Calculated properties

Q: What does PET-OMat-S (machine-learned potential) give for O₅RuW [Amm2] ((100) in-plane biaxial strain of -1.5%)?
A: The mean atomic volume is 13.0 Å^3/atom.

Task: estimate the DFT-PBE result for CoFe₄Ni₂Pd [P4/mmm].
Answer: mean atomic volume 12.2 Å^3/atom

As measured, Ga2AlN3 (alloy, P63mc) has a band gap of 4.09 eV (film, photoluminescence peak).
Task: estimate the DFT-PBEsol result for Ga2AlN3 [P63mc] (+2.25% shear strain between [0001] and [11-20]).
Answer: calculated band gap E_g 2.45 eV

Task: estimate the MACE-MPA-0 (machine-learned potential) result for LiRu₂Ta [Fm3̄m].
Answer: isotropic shear modulus μ (Hill approximation) 80.77 GPa, modulus of elasticity (Hill average) 209.1 GPa, stiffness matrix element C11 300.1 GPa, stiffness matrix element C12 104.3 GPa, stiffness matrix element C44 71.00 GPa and Poisson's ratio (Hill) 0.294

Q: What does DFT-PBEsol give for ordered In₀.₅Ga₀.₅N [P3m1] (+0.75% uniaxial strain parallel to [11̄00]) (remark: doubtful: the gap is so narrow that the bands may be inverted)?
A: The conduction-band effective mass is 0.05 m_e.

Task: estimate the DFT-PBEsol result for B₄Pt₅ [P6₃/mmc].
Answer: DOS near E_F (about ±0.4 eV) 0.357 states/eV per atom

Task: estimate the MACE-MPA-0 (machine-learned potential) result for ordered PdTe₀.₅Se₁.₅ [P2₁] ((010) in-plane biaxial strain of +0.8%).
Answer: mean atomic volume 21.8 Å^3/atom

Q: What does DFT-PBEsol give for Li2MgZrO4 [I-4m2] (+0.8% uniaxial strain along [001]) (remark: without LO-TO splitting)?
A: The highest Γ-point phonon frequency is 535 cm-1.

Task: estimate the DFT-PBE result for antiperovskite Mn₃NPd (remark: not the ground state).
Answer: net magnetic moment μ 1.79 Bohr magnetons per atom

Q: What does DFT-PBE give for ordered Ba₀.₅Sr₀.₅Al₄ [Cmmm] (+1.6% uniaxial strain parallel to [100])?
A: The maximum distance from Sr to its first-shell neighbors is 3.614 Å and the average lateral strain is -0.285 %.

In the lab, unstrained SmS (NaCl type, Fm-3m) shows a density of 5.717 g/cm³ (powder, 301 K, X-ray diffraction).
Task: estimate the DFT-PBEsol result for SmS [Fm-3m] (+1% uniaxial strain along [110]).
Answer: theoretical density 6.553 g cm⁻³, mean nearest-neighbour (NN) spacing 2.844 Å, shortest Sm–X distance (X in the first shell) 2.844 Å, maximum distance from Sm to its first-shell neighbors 2.851 Å and average lateral strain -0.265 %

Task: estimate the DFT-PBEsol result for β-NaFeO2-type MgN₂Sn.
Answer: mean atomic volume 13.9 Å^3/atom

Q: What does DFT (LDA) give for ordered Ta₀.₅Nb₀.₅Sb [Imm2]?
A: The theoretical density is 10.54 g cm⁻³, the mean nearest-neighbour (NN) spacing is 2.759 Å, the a is 3.671 Å, the lattice parameter b is 3.694 Å, the c lattice constant is 12.02 Å and the mean distance d_avg of the 6 nearest atoms from the Sb site is 2.768 Å.

In experiments on BiI3 (R-3), the smallest direct gap is 1.96 eV (single crystal, spectroscopic ellipsometry).
Task: estimate the HSE06@PBE result for BiI₃ [P3̄1m].
Answer: calculated minimum direct band gap 2.786 eV

Q: What does MACE-MPA-0 (machine-learned potential) give for La₂MoSbTe₂ [P4̄m2]?
A: The formation enthalpy is -0.72 eV per atom.

Task: estimate the DFT-PBEsol result for GeSi₁₃ [R3].
Answer: conduction-band effective mass 0.26 m_e

Task: estimate the DFT-PBE result for CuF₄Fe [Cmmm] (remark: doubtful).
Answer: DOS near E_F (about ±0.2 eV) 0.626 states/eV per atom and spin polarisation of the electronic states near the Fermi level -99.43 %

As measured, unstrained AsGa (F-43m) has a band gap of 1.43 eV (bulk).
Task: estimate the DFT-PBEsol result for wurtzite AsGa [P6₃mc] ((101̄0) in-plane biaxial strain of +2%) (remark: doubtful: the gap is so narrow that the bands may be crossed or inverted).
Answer: calculated minimum direct band gap 0.071 eV

Experiment gives Si0.5Ge0.5 (alloy, amorphous) an optical gap of 1.43 eV (film, hydrogenated a-Si,Ge:H, about 50 at.% Ge, magnetron sputtered, Tauc plot).
Q: What does GW (G0W0@PBE) give for ordered Si₀.₅Ge₀.₅ [Imm2]?
A: The calculated band gap E_g is 0.99 eV.

Q: What does MACE-MPA-0 (machine-learned potential) give for Al₂As₃Ga [I4̄m2] ((001) in-plane biaxial strain of +1%)?
A: The mean atomic volume is 23.7 Å^3/atom.

Task: estimate the DFT-PBEsol result for ordered Ta₀.₅Nb₀.₅Co₃ [P6̄m2] (+3.6% uniaxial strain parallel to [11̄00]).
Answer: average lateral strain -0.953 %

Measurements on unstrained LiMnO2 (Pmmn) find an ordered moment of 3.69 μB (for Mn, 11 K, neutron powder diffraction).
Q: What does DFT-PBE give for LiMnO₂ [P1̄] ((001) in-plane biaxial strain of -4.5%)?
A: The directionally averaged hole effective mass (harmonic mean) is 2.180 m_e, the maximum local spin moment is 3.411 μ_B, the energy relative to the unstrained structure is 36.52 meV/atom and the average in-plane normal stress (+ tensile, − compressive) is -14.07 GPa.

Task: estimate the hybrid DFT (HSE06) result for a two-dimensional (2D) nanosheet of PbSe.
Answer: calculated minimum direct band gap 2.664 eV

Experiment gives CuInSe2 (I-42d) a formation enthalpy of -200 kJ/mol.
Task: estimate the LAK result for CuInSe₂ [Amm2] (remark: doubtful: it includes the strain energy of another functional's geometry).
Answer: formation enthalpy -0.55 eV per atom

Q: What does DFT (r2SCAN) give for Pb2HfTiO6 [I4mm]?
A: The calculated band gap E_g is 2.64 eV.

Q: What does MACE-MPA-0 (machine-learned potential) give for B2 NiSi [Pm-3m]?
A: The total-energy difference E − E_P213 is 175.4 meV/atom.

Q: What does PBE0@PBE give for MgO₆Sn₅ [Cm] (external pressure of 5 GPa)?
A: The calculated minimum direct band gap is 1.867 eV.

Q: What does AM05 give for CaCdAl [P-62m] (remark: doubtful: it includes the strain energy of another functional's geometry)?
A: The formation enthalpy is -0.23 eV per atom.

Task: estimate the PET-OMAD-S (machine-learned potential) result for C₅Ti₄V [R3̄m].
Answer: formation enthalpy -0.86 eV per atom

Task: estimate the DFT (r2SCAN) result for WMoN2 [P3m1] (+3.6% uniaxial strain along [11-20]).
Answer: calculated band gap E_g 0.00 eV

Task: estimate the DFT-PBE result for Li3Al2As2 [C2/m].
Answer: mean atomic volume 21.6 Å^3/atom

Task: estimate the DFT-PBE result for FeMnNi₆ [P4/mmm] (uniaxially strained by +3.6% along [001], zero transverse strain).
Answer: DOS near E_F (about ±0.2 eV) 0.740 states/eV per atom, spin polarisation of the electronic states near the Fermi level -45.67 %, maximum local spin moment 3.401 μ_B, energy relative to the unstrained structure 11.42 meV/atom and stress along the uniaxial loading direction (positive for tension) 8.710 GPa